In2Ga2SSe3 in P3m1, -1% uniaxial strain along [11-20]
functional: PBE+D3(BJ)
V/N: 26.0 Å³ per atom

HgSO4 in F-43m
functional: SevenNet-l3i5 (machine-learned potential)
minimum optical phonon frequency ω_min at the Γ point (imaginary modes negative): -142.1 cm⁻¹

wurtzite-derived zinc silicon nitride
functional: PBE
V/N: 10.6 Å³ per atom

cubic BaK3 intermetallic in #225
functional: SevenNet-l3i5 (machine-learned potential)
remark: without LO-TO splitting
ω_max(Γ): 139 cm⁻¹

orthorhombic La2Mn2Ni intermetallic in #64
functional: PBE
calculated gap between occupied and unoccupied bands at the sampled k-points (may overestimate the band gap, reported as 0 below 0.1 eV): 0.00 eV

rhombohedral WTiCN in #160
functional: SevenNet-l3i5 (machine-learned potential)
stiffness matrix element C44: 89.45 GPa
VRH Poisson's ratio: 0.378
longitudinal wave velocity of the polycrystalline aggregate: 6.511 km/s
polycrystalline transverse sound velocity: 2.886 km/s
Debye temperature derived from elastic moduli: 447.5 K

tetragonal TiCo2Al intermetallic in #123, +3% biaxial strain in the (110) plane
functional: PBE+D2
D(E) averaged from about 0.2 eV below to about 0.2 eV above EF: 0.618 states/eV per atom
average vF: 2.733 10⁵ m/s
spin polarization near the Fermi level: 42.39 %
maximum local spin moment: 0.544 μ_B
observed: unstrained TiCo2Al (Fm-3m): ordered moment = 0.35 μB (for Co)

monoclinic CdSn2O3 (cadmium tin oxide) in #12, +2.4% uniaxial strain along [010]
functional: r²SCAN
largest Sn–ligand distance in the first coordination shell: 2.227 Å
mean ε_trans: -0.556 %

tetragonal scandium orthotantalate (ScTaO4) in #115
functional: PBE
direction-averaged hole mass mh (harmonic mean): 1.179 m0

trigonal Hf3MoS8 (hafnium molybdenum sulfide) in #164
functional: rev-vdW-DF2
D(E) averaged from about 0.4 eV below to about 0.4 eV above EF: 0.253 states/eV per atom

alpha-calcium difluoride, +1% biaxial strain in the (001) plane
functional: PBE
remark: without LO-TO splitting
ω_max(Γ): 309 cm⁻¹
observed: unstrained CaF2 (fluorite, Fm-3m): highest zone-centre phonon = 320 cm⁻¹ (Raman spectroscopy)

AgLiSb2F12 in R-3m
functional: HSE06@PBE
calculated energy gap: 3.83 eV

monoclinic Fe3CoMn3 intermetallic in #8, +1% biaxial strain in the (100) plane
functional: PBEsol
remark: doubtful
D(E) averaged from about 0.2 eV below to about 0.2 eV above EF: 1.567 states/eV per atom
strain energy per atom: 3.014 meV/atom
average of the two in-plane principal stresses (tension taken as positive): 4.636 GPa

trigonal Ga3PAs2 in #156
functional: PBEsol
direction-averaged hole mass mh (harmonic mean): 0.139 m0

L10 NiPt in P4/mmm
functional: revPBE
V/N: 13.7 Å³ per atom

orthorhombic ordered In0.5Ga0.5Te in #23, -1.5% biaxial strain in the (001) plane
functional: PBE
cell parameter a: 6.901 Å
lattice constant b: 8.272 Å
lattice constant c: 8.615 Å
crystal density: 5.939 g/cc
⟨dNN⟩: 2.893 Å
smallest first-neighbour distance of tellurium: 2.685 Å

rhombohedral PdCo3 intermetallic in #166
functional: MEAM (force field)
V/N: 12.1 Å³ per atom

orthorhombic ordered Sn0.25Si0.25Ge0.5 in #25
functional: r²SCAN
remark: doubtful: the k-mesh, or the interpolation on it, may be too coarse
D(E) averaged from about 0.2 eV below to about 0.2 eV above EF: 0.339 states/eV per atom

1T-titanium(IV) selenide, at 2 GPa
functional: optB88-vdW
calculated energy gap: 0.00 eV
observed: TiSe2 (1T, normal (undistorted) phase, P-3m1) at ambient pressure: band gap = 0.08 eV (single crystal, ARPES)

VTiGe2 in Immm
functional: r²SCAN
calculated energy gap: 0.00 eV

orthorhombic zirconium oxide (ZrO2) in #29
functional: r²SCAN
direction-averaged hole mass mh (harmonic mean): 1.937 m0

tetragonal ordered AlP0.8As0.2 in #82
functional: HSE06
calculated energy gap: 2.25 eV

cubic ordered Zn2Sn0.5Si0.5O4 in #216, +2.4% shear strain between [110] and [001]
functional: r²SCAN
⟨dNN⟩: 1.875 Å
smallest first-neighbour distance of oxygen: 1.677 Å
largest O–ligand distance in the first coordination shell: 2.043 Å

orthorhombic PdNi5Ge2Si in #38, at 3 GPa
functional: PBEsol
D(E) averaged from about 0.2 eV below to about 0.2 eV above EF: 0.279 states/eV per atom

trigonal ordered MoS0.5Se1.5 in #164, +1.6% biaxial strain in the (0001) plane, other dimensions held
functional: GFN1-xTB (tight binding)
remark: doubtful: it relaxed to a cell whose proportions differ from the given one's by over 8%
strain energy per atom: 5.071 meV/atom
average of the two in-plane principal stresses (tension taken as positive): 2.493 GPa

MnFeGe in P63/mmc, -0.5% biaxial strain in the (0001) plane
functional: PBEsol
V/N: 11.6 Å³ per atom

rhombohedral ordered Mg0.2Hg0.2Cd0.6S in #160
functional: PET-OMat-S (machine-learned potential)
V/N: 25.7 Å³ per atom

Ca2Sn2Se3Te3 in Cm
functional: LDA
D(E) averaged from about 0.2 eV below to about 0.2 eV above EF: 0.203 states/eV per atom

trigonal AuCuSn2 intermetallic in #164, +3% uniaxial strain along [1-100], other dimensions held
functional: optB88-vdW
D(E) averaged from about 0.2 eV below to about 0.2 eV above EF: 0.328 states/eV per atom

cubic Zr3Ni3Sb4 (zirconium nickel antimonide) in #220, at 5 GPa
functional: HSEsol
calculated smallest direct gap: 0.967 eV

cubic BaZrO3 in Pm-3m, +3% biaxial strain in the (001) plane
functional: PBE
V/N: 15.9 Å³ per atom
observed: unstrained BaZrO3 (Pm-3m): volume = 14.73 Å³/atom (diffraction)

Hf3Zr2TiN6 in Cm
functional: MACE-MPA-0 (machine-learned potential)
Hill-averaged shear modulus GH: 133.7 GPa
VRH-averaged elastic modulus E: 343.8 GPa
VRH Poisson's ratio: 0.285
longitudinal wave velocity of the polycrystalline aggregate: 6.614 km/s
polycrystalline transverse sound velocity: 3.626 km/s
Debye temperature derived from elastic moduli: 532.3 K